{"formula": "V2GaN", "sg": "P63/mmc", "case": "(10-10) surface", "xc": "PET-MAD, on structures that it relaxed and DFT didn't", "remark": "on (10−10), next to V", "dissociative adsorption barrier of gas-phase H2 (MLIP, on MLIP-relaxed structures) [eV]": 0.158, "ΔE‡(H2* dissociation, MLIP//MLIP) [eV]": 0.35, "energy of the H2 dissociation transition state, optimised and evaluated with a machine-learned interatomic potential [eV]": 0.16}
{"formula": "AlB2-type USi2", "xc": "r2SCAN meta-GGA", "net magnetic moment μ [μ_B/atom]": 0.0}
{"formula": "Pb7Ti12SnO32", "sg": "Cm", "case": "wavelength: 450, thickness: 1000, diameter: 30, bias: 2, gap: HSE06, bands: semilocal", "xc": "a photodiode's simulation (drift-diffusion, with HSE06's gap and AMSET on r2SCAN's bands)", "photodiode cut-off frequency [GHz]": 2.44, "QE (λ = 450 nm) [%]": 11, "η × f_3dB [GHz]": 0.26, "saturation photocurrent per unit area [A/cm²]": 1989.0}
{"formula": "TiCoRuGa", "sg": "F-43m", "xc": "r2SCAN meta-GGA", "net magnetic moment μ [μ_B/atom]": 0.0}
{"formula": "CaLaAuSi3", "sg": "Fmmm", "xc": "r2SCAN meta-GGA", "particle elongation (Gibbs–Wulff construction)": 1.02, "Wulff shape flatness": 1.02, "area-weighted mean surface energy from the Wulff construction [J/m^2]": 0.98, "nanoparticle formation energy (size 5 nm) [eV atom⁻¹]": -0.626, "Wulff crystal sphericity": 0.92}
{"formula": "La2Au3Ge", "sg": "Fmmm", "xc": "r2SCAN meta-GGA", "theoretical energy band gap [eV]": 0.0}
{"formula": "Rb3SbSe3", "sg": "P213", "xc": "r2SCAN+rVV10", "incompressibility [GPa]": 15}
{"formula": "Hf4Fe4Ge7(110) surface", "sg": "I4/mmm", "xc": "r2SCAN meta-GGA", "remark": "on the HfGe2 side of (110), nearest to Hf", "H2O dissociation barrier relative to the adsorbed molecule at the r2SCAN level [eV]": 0.60}
{"formula": "MgZn2S3", "sg": "Fdd2", "case": "(010) surface", "xc": "r2SCAN meta-GGA", "surface energy [J/m^2]": 0.6}
{"formula": "LaZnSbO", "sg": "P4/nmm", "xc": "HSE06 hybrid DFT", "average volume per atom [Å³/atom]": 21}
{"formula": "Tl2SnTe3(120) surface", "sg": "Pnma", "xc": "r2SCAN+rVV10", "remark": "perhaps lowered by a distortion", "surface energy [J/m^2]": 0.4}
{"formula": "Ba16Cu15AuO24", "sg": "Cm", "xc": "r2SCANh", "average volume per atom [Å³/atom]": 21}
{"formula": "Sc3SbSe2", "sg": "C2/c", "xc": "r2SCAN meta-GGA", "rigidity modulus [GPa]": 46, "E-modulus [GPa]": 116}
{"formula": "α-Zr(10-11) surface", "sg": "P63/mmc", "xc": "r2SCAN meta-GGA", "E_vac − E_F [eV]": 3.8, "lab value": "Zr (P63/mmc): work function = 3.93 eV (photoelectric)"}
{"formula": "Ag3ScCl6", "sg": "R-3", "xc": "r2SCAN+rVV10", "average volume per atom [Å³/atom]": 23}
{"formula": "Ca3Si2O7", "sg": "Ima2", "xc": "r2SCAN meta-GGA", "rigidity modulus [GPa]": 49, "E-modulus [GPa]": 124}
{"formula": "Ba2HfO4(001) surface", "sg": "I4/mmm", "xc": "r2SCAN+rVV10", "surface energy [J/m^2]": 0.7}
{"formula": "Ga6Ge5", "sg": "R-3c", "xc": "r2SCAN meta-GGA", "E_f [eV atom⁻¹]": 0.1}
{"formula": "ZnBe3Te4", "sg": "I-42m", "xc": "HSE06 hybrid DFT", "theoretical minimum direct band gap [eV]": 2.73, "theoretical SOC-corrected band gap [eV]": 2.42}
{"formula": "rock-salt ScS", "sg": "Fm-3m", "xc": "r2SCAN meta-GGA", "density ρ [g/cc]": 3.62, "cohesive energy per atom [eV atom⁻¹]": 5.58, "electronic density of states at the Fermi level N(E_F) [per eV per atom]": 0.513, "lab value": "density = 3.66 g/cm³ (x-ray)"}
{"formula": "MnAl4", "sg": "I4/m", "xc": "r2SCAN meta-GGA", "E_f [eV atom⁻¹]": -0.1, "lab value": "MnAl4 (P63/mmc): formation enthalpy = -108.4 kJ/mol, or -0.2246 eV/atom"}
{"formula": "Ca8TaNb7O24(O2)4", "sg": "P1", "xc": "r2SCAN meta-GGA", "incompressibility [GPa]": 98}
{"formula": "Ba24RuMo7O48", "sg": "P-1", "xc": "r2SCAN meta-GGA", "remark": "the magnetic order is undecided", "largest site-resolved magnetic moment [μB]": 1.00, "net magnetization [T]": 0.02, "FM stabilisation energy against the most favourable competing order [meV per magnetic atom]": 0.0}
{"formula": "CaCu3Mn3RuO12", "sg": "R-3", "case": "(11-20) surface", "xc": "r2SCAN meta-GGA", "surface energy [J/m^2]": 1.4}